Computed values

Calculations on beta-lithium arsenate (-1.2% uniaxial strain along [001]) with HSE06@PBE yield a calculated smallest direct gap of 6.245 eV.
With PBE, we obtain for Cd2CrMoO8 in I-4m2 (remark: doubtful) a calculated smallest direct gap of 2.563 eV.
In experiments on SnSe2 (P-3m1), the smallest direct gap is 1.62 eV (CdI2 type (C6), direct transition, optical absorption). With GW (G0W0@PBE), we obtain for 1T-SnSe2 in P-3m1 a calculated smallest direct gap of 1.334 eV.
Experiment gives unstrained AlN (2H wurtzite, P63mc) a band gap of 6.3 eV (direct). Calculations on wurtzite aluminum nitride in P6$_3$mc (+1.6% biaxial strain in the (10-10) plane, other dimensions held) with HSE06 yield a calculated smallest direct gap of 5.287 eV.
Measurements on Ti2BaSrO6 (alloy, Pm-3m) find a smallest direct gap of 3.96 eV (film, optical transmittance). With SCAN, we obtain for Ti$_2$BaSrO$_6$ in Amm2 a calculated smallest direct gap of 2.780 eV.
With HSE06@PBE, we obtain for W$_4$SeTe$_7$ in P3m1 (-3% uniaxial strain along [1-100], other dimensions held) a calculated smallest direct gap of 1.234 eV.
Experiment gives TiO2 (P42/mnm) a smallest direct gap of 3.2 eV (rutile). Calculations on rutile TiO2 in P42/mnm with PBE yield a calculated smallest direct gap of 1.854 eV.
As measured, Mg3As2 (cubic, Ia-3) has a band gap of 2.6 eV. Calculations on β-magnesium arsenide with PBEsol yield a calculated smallest direct gap of 0.922 eV.
Calculations on CaAl2Si2-type BaMg2As2 in P-3m1 with PBEsol yield a calculated smallest direct gap of 1.254 eV.
Experimentally, GaN (F-43m) has a band gap of 3.3 eV (zincblende, 0 K). Calculations on zinc blende gallium nitride with GW (G0W0@PBE) yield a calculated smallest direct gap of 2.422 eV.
When unstrained SnS (orthorhombic puckered-layer (Pmcn), Pnma) is measured, the smallest direct gap is 1.28 eV (300 K, polarized reflection/transmission). Calculations on alpha-tin monosulfide (+1.2% biaxial strain in the (100) plane) with HSE06@PBE yield a calculated smallest direct gap of 1.607 eV.
With GLLB-SC, we obtain for anti-K2NiF4-type Ca$_4$P$_2$O a calculated smallest direct gap of 3.025 eV.
As measured, unstrained ZnS (zincblende, F-43m) has a band gap of 3.66 eV (300 K, direct). With PBEsol, we obtain for cubic zinc sulfide (-1.5% biaxial strain in the (110) plane) a calculated smallest direct gap of 2.095 eV.
With B3LYP+D3(BJ), we obtain for Zr$_3$GeO$_8$ in P4/mmm (at 4.5 GPa) (remark: doubtful: the step to a band edge, which was taken from another method's bands, may not hold here) a calculated smallest direct gap of 2.123 eV.
Calculations on AlGa$_2$BAs$_4$ in Pm (at 1.5 GPa) with PBE yield a calculated smallest direct gap of 0.661 eV.
Calculations on Ti$_2$PbSrO$_6$ in Pmm2 (-1.5% biaxial strain in the (010) plane) with PBE yield a calculated smallest direct gap of 2.033 eV.
Experimentally, SnO2 (P42/mnm) has a band gap of 3.5 eV (approximate). Calculations on SnO2 in P3121 with HSE06@PBE yield a calculated smallest direct gap of 3.292 eV.
In the lab, PbO (P4/nmm) shows a smallest direct gap of 2.84 eV (300 K, optical absorption). With HSE06@PBE, we obtain for alpha-lead(II) oxide a calculated smallest direct gap of 3.232 eV.
With PBEsol, we obtain for In3AlN4 in Pm (-2.25% uniaxial strain along [010]) a calculated smallest direct gap of 0.153 eV.
With GW (G0W0@PBE), we obtain for Ga3AlP2As2 in Pmm2 a calculated smallest direct gap of 1.831 eV.
With HSE06@PBE, we obtain for CdPbSSe in P3m1 (+0.5% uniaxial strain along [11-20]) a calculated smallest direct gap of 1.336 eV.
Calculations on Al$_2$InN$_3$ in P3m1 with HSE06@PBE yield a calculated smallest direct gap of 1.660 eV.
Calculations on SiGe5 in I-4m2 with PBEsol yield a calculated smallest direct gap of 0.435 eV.
Experimentally, HfO2 (phase not stated) has a smallest direct gap of 5.9 eV. With PBE, we obtain for fluorite hafnium oxide a calculated smallest direct gap of 3.883 eV.
With PBEsol, we obtain for TiZr$_2$HfO$_8$ in Cm (-2.4% uniaxial strain along [100]) a calculated smallest direct gap of 3.045 eV.
Calculations on scandium aluminate in R-3c with PBE yield a calculated smallest direct gap of 3.958 eV.
With r2SCAN, we obtain for AlGaY$_2$N$_4$ in P2/m (on the lattice of Y2ScAlN4) a calculated smallest direct gap of 1.594 eV.
With PBE0, we obtain for W$_2$GaCuO$_8$ in P2 (-3.6% uniaxial strain along [001]) a calculated smallest direct gap of 2.388 eV.
With PBEsol, we obtain for yavapaiite-type BaGeP2O8 in C2/m (-2% uniaxial strain along [100]) a calculated smallest direct gap of 4.547 eV.
With HSE06@PBE, we obtain for Sr$_3$Sb$_4$ in Fdd2 a calculated smallest direct gap of 0.917 eV.
With HSE06@PBE, we obtain for Zn$_3$S$_2$Se in P3m1 (+3.6% biaxial strain in the (0001) plane) a calculated smallest direct gap of 2.457 eV.
Calculations on Y2InGaO6 in P-6m2 (-1% uniaxial strain along [11-20]) with PBE0@PBE yield a calculated smallest direct gap of 4.967 eV.